Simulation summary

We ran DFT (r2SCAN) on Sc3Ag2Ga4 (C2/m) and found that its shortest nearest-neighbor distance is 2.529 Å.
We ran DFT (r2SCAN) on HfPb6O8 (Fm-3m) and found that its E_form is -1.61 eV atom⁻¹.
When an IrTaCa(101) slab (P4/nmm) (15.0 Å thin film) is calculated with vdW-DF-C09 (remark: doubtful: it includes the strain energy of another functional's geometry), the surface energy per unit area is 1.93 J m⁻².
We ran hybrid DFT (HSE06) on SnCd2S2Se (P3m1) and found that its calculated widest gap in the density of states around E_F is 0.426 eV and its calculated energy of the lowest unoccupied state relative to the highest occupied state is 0.426 eV.
We ran DFT (LDA) on Ga substituting for Al (Ga_Al) (6-fold site) in Al7Ag2Y3 (C2/m) (1 out of 21) (remark: doubtful: it includes the strain energy of another functional's geometry) and found that its substitutional energy is -0.09 eV.
We ran rVV10 on a two-dimensional (2D) nanosheet of SnWS2Te2 (Cm) (2L) (remark: doubtful) and found that its vacuum work function is 5.35 eV.
When Ag2GeS3 (Cc) is calculated with r2SCAN+D3(BJ)-ATM, the average volume per atom is 21.9 Å³/atom. Experiment gives Ag2GeS3 (Cmc21) a volume of 22.06 Å³/atom (diffraction).
We ran hybrid DFT (HSE06) on a RuNiLaBaO6(100) slab (I-4) (5.5 Å thin film) (remark: doubtful: the run may have ended in a false, metastable or unconverged electronic or spin state) and found that its maximum local spin moment is 1.655 μB.
When a neutral Ge vacancy (8-fold site) in BaMg4Ge3 (P4/mmm) (32-atom cell) is calculated with optB88-vdW, the electronic density of states near the Fermi level (within about 0.4 eV) is 0.257 states/eV per atom.
We ran r2SCAN+SOC on Bi2SnAu3 (Fmmm) and found that its calculated band gap is 0.00 eV.
We ran DFT (r2SCAN) on a PbO2(001) slab (Pnma) (5.6 Å thin film) and found that its calculated direct band gap is 0.364 eV.
When Bi substituting for As (Bi_As) in Cu3As2O8 (P-1) (1 out of 4) is calculated with vdW-DF2 (remark: not the ground state; doubtful: the moment doesn't fit the electron count, so bands are partly filled on this k-mesh), the net μ_spin per cell is 0.931 μB and the maximum local spin moment is 0.517 μB.
We ran DFT (r2SCAN) on Re substituting for Mn (Re_Mn) in FeMnSi2 (Fm-3m) (1 out of 8) and found that its substitutional energy is 0.66 eV.
When WTiO5 (Pmm2) is calculated with DFT (r2SCAN), the lattice parameter a is 3.800 Å, the cell length b is 12.62 Å and the c-axis length is 3.826 Å.
We ran hybrid DFT (HSE06) on Cd substituting for Mg (Cd_Mg) in Pt3Mg (Cmmm) (1 out of 8) and found that its substitutional energy is 1.35 eV.
We ran DFT (r2SCAN) on a neutral Si vacancy defect (Vac_Si) in Ni2LaMgSi2 (P-3m1) (24 atoms per supercell) and found that its mean outward NN displacement Δr around the defect is 0.312 Å and its maximum host-atom displacement is 0.509 Å.
We ran DFT-PBEsol on a neutral Se vacancy in Ag3SeF2 (Immm) (30-atom cell, from the pure elements) and found that its formation energy E_f is 0.68 eV.
When an AuPt2Sr6(11-20) slab (P-31m) (14.8 Å thin film) is calculated with DFT (r2SCAN), the surface energy per unit area is 0.62 J m⁻².
We ran SCAN on Au2Nb3 (I4/mmm) and found that its electronic density of states near the Fermi level (within about 0.4 eV) is 0.626 states/eV per atom.
When TlPd2Pt (P4/mmm) is calculated with DFT (r2SCAN), the average volume per atom is 16.7 Å³/atom.
We ran hybrid DFT (HSE06) on SnIrCa (P-62m) and found that its electronic density of states near the Fermi level (within about 0.2 eV) is 0.328 states/eV per atom.
When AgAuHf (P4/nmm) is calculated with DFT (r2SCAN), the lattice parameter a is 3.454 Å and the c-axis length is 9.399 Å.
When AuPd2Sr4 (R-3m) is calculated with DFT (r2SCAN), the E_form is -0.56 eV atom⁻¹.
We ran hybrid DFT (HSE06) on AgLa6Mg5 (Cmmm) and found that its electronic density of states near the Fermi level (within about 0.4 eV) is 0.857 states/eV per atom.
We ran PET-MAD-S 1.6 (machine-learned potential) on a neutral Pb-on-Sn antisite defect (Pb_Sn) in SnPbSeTe (P2/m) (32-atom supercell, referenced to the pure elements) and found that its formation energy E_f is -0.63 eV.
We ran MS-B86bl on GaPtSi (P4/nmm) and found that its electronic density of states near the Fermi level (within about 0.4 eV) is 0.320 states/eV per atom.
When GaAl3BAs5 (R3m) is calculated with DFT-PBEsol, the G_Hill is 43.08 GPa, the isotropic Young's modulus in the Voigt–Reuss–Hill (VRH) scheme is 109.0 GPa, the elastic modulus C11 is 135.1 GPa, the elastic modulus C12 is 48.15 GPa and the elastic modulus C13 is 40.91 GPa.
We ran DFT (r2SCAN) on Pt4NiCo2Mn (Fmm2) and found that its magnetic moment is 1.30 Bohr magnetons per atom.
We ran DFT-PBEsol on a (110) slab of Pd2Pt4Nb (approximately 11 Å thick, indexed in the ordered unit cell, with Zn on the outermost Pd sites) and found that its vacuum work function is 5.08 eV.
We ran hybrid DFT (HSE06) on Si substituting for Sb (next to 1 Ga and 3 In) in In3Ga2AlSb6 (Pm) (1 in 12) and found that its substitutional energy is 1.32 eV.
When P substituting for Po (P_Po) in CdBa2PoO6 (Fm-3m) (1 out of 4) is calculated with DFT (LDA) (remark: doubtful: it includes the strain energy of another functional's geometry), the substitutional energy is -4.34 eV.
When an ε-HFeO2(100) slab (8.3 Å thin film) is calculated with hybrid DFT (HSE06), the magnetic moment is 1.25 Bohr magnetons per atom.